First-principles data

HSE06 predicts that Y2ScTiO6 [R-3, #148] has a computed E_gap of 2.24 eV.

HSE06 gives CdSnAs2 (cadmium tin arsenide) [Cm, #8] a computed E_gap of 0.00 eV. Experimentally, CdSnAs2 (chalcopyrite, I-42d) has a band gap of 0.26 eV (0 K).

HSE06+D3(BJ) predicts that Pt3NiS8 [R-3m, #166] has a computed E_gap of 0.71 eV.

OFR2 predicts that PtS [P42/m] (+1% biaxial strain in the (100) plane) has a computed E_gap of 0.17 eV. Measurements on unstrained PtS (P42/mmc) find an optical gap of 0.8 eV (298 K).

r2SCAN predicts that Cu2PbTe3 [Imm2, #44] has a computed E_gap of 0.00 eV.

r2SCAN gives SrCo2O3 [Cmmm, #65] a computed E_gap of 0.00 eV.

PBEsol predicts that MoCu3 [P63/mmc, #194] (on the lattice of MoCo3) has a computed E_gap of 0.00 eV.

HISS predicts that Ti8Fe6IrPt [I4/mmm, #139] has a computed E_gap of 0.00 eV.

MGGAC gives PbHgSn2SeS3 [Cm, #8] a computed E_gap of 0.22 eV.

HSE06 gives MgTeMoO6 [P21212] (+3% biaxial strain in the (001) plane, other dimensions held) a computed E_gap of 4.29 eV.

GLLB-SC gives Bi2S3 (bismuth sulfide) [P31c, #159] (+1.6% biaxial strain in the (0001) plane) a computed E_gap of 2.32 eV. In experiments on unstrained Bi2S3 (orthorhombic, Pnma), the band gap is 1.3 eV.

r²SCANh gives ordered Hf0.5Zr0.25Ti0.25O2 [P-42m, #111] a computed E_gap of 4.81 eV.

rev-vdW-DF2 gives SrMnCl4 [P2/m, #10] a computed E_gap of 1.96 eV.

M06-SX predicts that TlVF8 [Amm2, #38] (+2% uniaxial strain along [001]) has a computed E_gap of 3.79 eV.

PBEsol gives Ba2ZnAsBi [P21/m] (-2% biaxial strain in the (010) plane) (remark: doubtful: the gap is so narrow that the bands may be crossed or inverted) a computed E_gap of 0.07 eV.

LDA predicts that NiCo2 [Fd-3m, #227] has a computed E_gap of 0.00 eV.

HSE06 predicts that Mo6Al7 [R-3m, #166] (+1% uniaxial strain along [0001]) has a computed E_gap of 0.00 eV.

HSE12s predicts that ScP [P63/mmc] (started as NiAs type) has a computed E_gap of 0.00 eV. In experiments on ScP (Fm-3m), the band gap is 1.1 eV (p to d gap).

AM05 gives ZrNbVN3 [Imm2, #44] (-2.4% biaxial strain in the (001) plane) a computed E_gap of 0.00 eV.

HSE06@PBE gives MgCd2S3 [P3m1, #156] a computed E_gap of 2.55 eV.

DD-RSH-CAM gives Zn5S4Te [I-4] a computed E_gap of 3.24 eV.

WC predicts that Cu [Fm-3m] (+1.5% uniaxial strain along [001]) has a computed E_gap of 0.00 eV. Experiment gives unstrained Cu (Fm-3m) a band gap of 0 eV (a metal, no gap).

HSE06 predicts that PbSe (lead selenide) [Pm-3m, #221] (at 4 GPa) has a computed E_gap of 0.00 eV. When PbSe (phase not stated) at ambient pressure is measured, the band gap is 0.27 eV (300 K, direct, at L point).

r²SCAN+rVV10 gives Nb3VCr2Co2 [Fmm2, #42] a computed E_gap of 0.00 eV.